compound	space group	system	functional	remark	net moment [μB per atom]	experiment
tetragonal AgMn₂InTe₄ (silver manganese indium telluride)	I4̄2m, no. 121	+1.5% (001) biaxial strain, out-of-plane dimension fixed	PBEsol+U	-	0.00	-
hexagonal intermetallic Mo₂Ru₃Ni	P6̄m2, no. 187	[112̄0], [11̄00] shear strain component = +6.75%	HISS	-	0.22	-
cubic intermetallic Ta₃Cr	Pm3̄n, no. 223	-	DFT-LDA	-	0.16	-
orthorhombic intermetallic HfNiPtPd	Pmmm, no. 47	in the unit cell of HfRhPtPd	DFT-LDA	-	0.00	-
Sr3VO4	P2/c	-	GGA-PBEsol	-	0.00	-
Heusler FeCo₂Ge	Fm3̄m, no. 225	+2.4% [110] uniaxial strain, lateral dimensions fixed	MS-PBEl	-	1.50	unstrained FeCo2Ge (Fm-3m): saturation moment per atom 1.42 μB (polycrystal, saturation magnetisation at 5 K)
MnGa	Pm-3m	-	r²SCAN	-	1.74	-
tetragonal intermetallic NbMnRu₂	P4/mmm, no. 123	-	optB86b-vdW	-	0.95	-
orthorhombic intermetallic MnTiNbAu	Cmm2, no. 35	-	HSE	-	0.73	-
tetragonal intermetallic MnMoCo₂	P4/mmm, no. 123	-	GGA-PBEsol	-	0.27	-
Li2OsCl6	R-3	-	rVV10	-	0.22	-
tetragonal ordered MnAl₀.₅In₀.₅	P4/mmm, no. 123	-	r²SCAN	-	1.71	-
cubic intermetallic ScTiRuFe	F4̄3m, no. 216	-	AM05	-	0.04	-
tetragonal intermetallic Mn₅Al	P4/mmm, no. 123	-	EV93	-	1.32	-
orthorhombic intermetallic Hf₂ZrTa₃Mn₆	Cmmm, no. 65	-	PBEsol+SOC	-	0.11	-
tetragonal CsMnSe₂ (cesium manganese selenide)	I4̄m2, no. 119	-	vdW-DF-cx	-	1.00	-
cubic intermetallic WNi₃	Pm3̄m, no. 221	-	rev-vdW-DF2	-	0.43	-
rhombohedral intermetallic Eu₂CuZn	R3m, no. 160	-	DFT-LDA	-	3.60	-
tetragonal FeNi₄Ge₃ (iron nickel germanide)	P4/mmm, no. 123	-	GGA-PBEsol	-	0.44	-
monoclinic CdV₂Te₄ (cadmium vanadium telluride)	C2/m, no. 12	in the unit cell of MgV₂Te₄	r2SCAN+rVV10	-	0.57	-
monoclinic BeMn₄Se₂Te₃	Cm, no. 8	in the unit cell of BeCd₄Se₂Te₃	GGA-PBEsol	-	2.00	-
rhombohedral Cr₃N₂ (chromium nitride)	R3̄m, no. 166	-	DFT-LDA	-	0.34	-
orthorhombic intermetallic Rh₂Ni₃	Immm, no. 71	(100) in-plane biaxial strain of -0.5%	HSE	-	1.07	-
monoclinic intermetallic NiCu₃	C2/m, no. 12	-	GGA-PBEsol	-	0.00	-
tetragonal NaMnSe₂ (sodium manganese selenide)	I4̄m2, no. 119	-	BEEF-vdW	-	1.00	-
cubic intermetallic CrFe₄Co	F4̄3m, no. 216	in the unit cell of CrFe₄Pd	GGA-PBEsol	doubtful	1.06	-
rhombohedral NiSiO₃	R3̄, no. 148	-2.25% strain applied along the [0001] axis	r²SCAN	-	0.40	-
TaVAu6	Cmmm	-	GGA-PBEsol	-	0.25	-
hexagonal Cd₂MnS₃ (cadmium manganese sulfide)	P6₃mc, no. 186	(112̄0) in-plane biaxial strain of +2%	HSE	not the ground state	0.83	-
VSe	P63/mmc	-0.8% biaxial strain in the (0001) plane	r²SCAN	not the ground state	1.50	-
Ti2FeAl3	R-3m	-	GGA-PBEsol	-	0.21	-
Ta5Co	P2/m	-	SCAN+rVV10	-	0.16	-